[r²SCAN] CuMnO(PO4) in C2/c: volume per atom = 10.9 Å3/atom
[r²SCAN+rVV10] B4SeS3 in R3m: volume per atom = 14.3 Å3/atom
[r²SCAN+U] Mn7O12 in Im-3: ΔE_f = -1.89 eV per atom
[r²SCAN] TlCuO in I4/mmm: net spin moment = 0.00 μB/atom
[HSE] orthorhombic strontium plumbate: computed E_g (direct) = 1.38 eV; vs lab value: band gap = 1.76 eV (optical)
[r²SCAN+rVV10] CCl4 in I-42m: net spin moment = 0.00 μB/atom
[GGA-PBE] GdAl2 in P63/mmc: volume per atom = 20.7 Å3/atom
[r²SCAN+U+rVV10] Ca2MnSbO6 in P21/c: mass density = 5.03 g cm⁻³, ΔE vs. competing phases = -15 meV atom⁻¹
[r²SCAN] gadolinium cuprate in Cmce: shear elastic modulus = 45 GPa, Young's modulus of elasticity = 122 GPa
[GGA-PBE] VCoSi in Pnma: shear elastic modulus = 113.8 GPa, Young's modulus of elasticity = 290 GPa
[r²SCAN+rVV10] Rb2MgAu4Te4 in C222: volume per atom = 32.6 Å3/atom
[r²SCAN] NaOH·2H2O in Pmm2: net spin moment = 0.00 μB/atom